First-principles data

wurtzite aluminium nitride [P6₃mc], -1.5% uniaxial strain along [11-20] / DFT (PBEsol) / lattice constant a: 3.114 Å / lattice constant c: 5.004 Å / density: 3.272 g/cm³ / mean distance to the nearest neighbour: 1.885 Å / shortest distance from N to its first shell of neighbours: 1.885 Å / longest distance from N to its first shell of neighbours: 1.903 Å; vs observed: unstrained AlN (P63mc): density 3.3 g/cm³ (ceramic, 99% purity); unstrained AlN (cph, P63mc): a = 3.11, c = 4.965 Å
tetragonal SiS2 [I-42d], -3% biaxial strain in the (001) plane / DFT (PBEsol) / lattice constant a: 5.334 Å / lattice constant c: 8.900 Å / density: 2.418 g/cm³ / mean distance to the nearest neighbour: 2.139 Å / shortest distance from Si to its first shell of neighbours: 2.139 Å / longest distance from Si to its first shell of neighbours: 2.139 Å; vs observed: unstrained SiS2 (I-42d): a = 5.42, c = 8.718 Å (X-ray diffraction); unstrained SiS2 (orthorhombic, Ibam): density 2.02 g/cm³
Ba₂BiTaO₆ [R3̄] / DFT (PBEsol) / lattice constant a: 6.075 Å / lattice constant c: 14.59 Å / density: 8.126 g/cm³ / mean distance to the nearest neighbour: 2.165 Å
rock-salt lanthanum monotelluride, -1.5% biaxial strain in the (111) plane / DFT (PBEsol) / lattice constant a: 6.379 Å / density: 6.825 g/cm³ / mean distance to the nearest neighbour: 3.190 Å / shortest distance from La to its first shell of neighbours: 3.190 Å / longest distance from La to its first shell of neighbours: 3.190 Å / strain normal to the (111) plane: 2.410 %; vs observed: unstrained LaTe (Fm-3m): a = 6.445 Å (X-ray diffraction); unstrained LaTe (cubic, Fm-3m): density 6.68 g/cm³ (theoretical density)
Ti3AlC [Pm-3m] / DFT (PBEsol) / lattice constant a: 4.141 Å / density: 4.271 g/cm³ / mean distance to the nearest neighbour: 2.242 Å; vs observed: a = 4.16 Å (perovskite)
alpha-germanium(II) telluride [R3m] / r2SCAN meta-GGA / lattice constant a: 4.187 Å / lattice constant c: 11.03 Å / density: 5.957 g/cm³ / mean distance to the nearest neighbour: 2.814 Å / shortest distance from Te to its first shell of neighbours: 2.814 Å / longest distance from Te to its first shell of neighbours: 3.292 Å; vs observed: a = 4.17, c = 10.66 Å (rhombohedral), density 6.2 g/cm³
cubic Laves phase ZrMo₂, at 5 GPa / DFT (PBEsol) / lattice constant a: 7.472 Å / density: 9.017 g/cm³ / mean distance to the nearest neighbour: 2.794 Å / shortest distance from Mo to its first shell of neighbours: 2.642 Å / longest distance from Mo to its first shell of neighbours: 2.642 Å / change in volume: -2.309 %; vs observed: ZrMo2 (C15, Fd-3m) at ambient pressure: a = 7.596 Å; ZrMo2 (C15 Laves, Fd-3m) at ambient pressure: density 8605 kg/m³ (polycrystal, X-ray density)
rock-salt ScSb [Fm-3m] / DFT (PBEsol) / lattice constant a: 5.809 Å / density: 5.649 g/cm³ / mean distance to the nearest neighbour: 2.905 Å / shortest distance from Sc to its first shell of neighbours: 2.905 Å / longest distance from Sc to its first shell of neighbours: 2.905 Å; vs observed: a = 5.86 Å (rock-salt)
Y2C [R-3m] / DFT (PBEsol) / lattice constant a: 3.562 Å / lattice constant c: 18.27 Å / density: 4.710 g/cm³ / mean distance to the nearest neighbour: 2.453 Å / shortest distance from Y to its first shell of neighbours: 2.453 Å / longest distance from Y to its first shell of neighbours: 2.453 Å; vs observed: a = 3.625, c = 17.964 Å (diffraction)
LaRuSi [P4/nmm] / DFT (PBEsol) / lattice constant a: 4.209 Å / lattice constant c: 7.037 Å / density: 7.142 g/cm³ / mean distance to the nearest neighbour: 2.634 Å; vs observed: a = 4.211, c = 7.078 Å (diffraction)
zinc-blende CdTe [F-43m], at 1.5 GPa / r2SCAN meta-GGA / lattice constant a: 6.484 Å / density: 5.848 g/cm³ / mean distance to the nearest neighbour: 2.808 Å / shortest distance from Te to its first shell of neighbours: 2.808 Å / longest distance from Te to its first shell of neighbours: 2.808 Å / change in volume: -3.352 %; vs observed: CdTe (cubic, F-43m) at ambient pressure: a = 6.481 Å, density 5.87 g/cm³ (300 K)
SrZn₂Sb₂ [P3̄m1], +1.5% biaxial strain in the (0001) plane / r2SCAN meta-GGA / lattice constant a: 4.575 Å / lattice constant c: 7.655 Å / density: 5.528 g/cm³ / mean distance to the nearest neighbour: 2.860 Å / shortest distance from Sr to its first shell of neighbours: 3.363 Å / longest distance from Sr to its first shell of neighbours: 3.363 Å; vs observed: unstrained SrZn2Sb2 (P-3m1): a = 4.503, c = 7.721 Å (polycrystal)
NbRu₂Al [Fm3̄m], at 9 GPa / DFT (PBEsol) / lattice constant a: 6.056 Å / density: 9.632 g/cm³ / mean distance to the nearest neighbour: 2.622 Å / shortest distance from Nb to its first shell of neighbours: 2.622 Å / longest distance from Nb to its first shell of neighbours: 2.622 Å / change in volume: -3.285 %; vs observed: NbRu2Al (Fm-3m) at ambient pressure: a = 6.135 Å (diffraction)
KZnAs [P6₃/mmc], +1% uniaxial strain along [0001] / DFT (PBEsol) / lattice constant a: 4.194 Å / lattice constant c: 10.27 Å / density: 3.810 g/cm³ / mean distance to the nearest neighbour: 2.790 Å / shortest distance from As to its first shell of neighbours: 2.421 Å / longest distance from As to its first shell of neighbours: 2.421 Å; vs observed: unstrained KZnAs (P63/mmc): a = 4.23, c = 10.234 Å (diffraction)
MgZnO2 [P3m1], -0.75% biaxial strain in the (0001) plane / DFT (PBEsol) / lattice constant a: 3.241 Å / lattice constant c: 5.168 Å / density: 4.298 g/cm³ / mean distance to the nearest neighbour: 1.966 Å / shortest distance from Mg to its first shell of neighbours: 1.957 Å / longest distance from Mg to its first shell of neighbours: 1.984 Å
AlBN₂ [P4̄m2], +1.5% biaxial strain in the (001) plane / DFT (PBEsol) / lattice constant a: 2.838 Å / lattice constant c: 4.086 Å / density: 3.321 g/cm³ / mean distance to the nearest neighbour: 1.705 Å / shortest distance from B to its first shell of neighbours: 1.657 Å / longest distance from B to its first shell of neighbours: 1.657 Å